Crystal & Space group & Method & Volume [Å³/atom] & experiment \\
\hline
Ag$_3$Sn intermetallic & P6$_3$/mmc & PET-MAD-S 1.6 (machine-learned potential) & 18.9 & Ag3Sn (Pmmn): volume 18.49 Å³/atom (diffraction) \\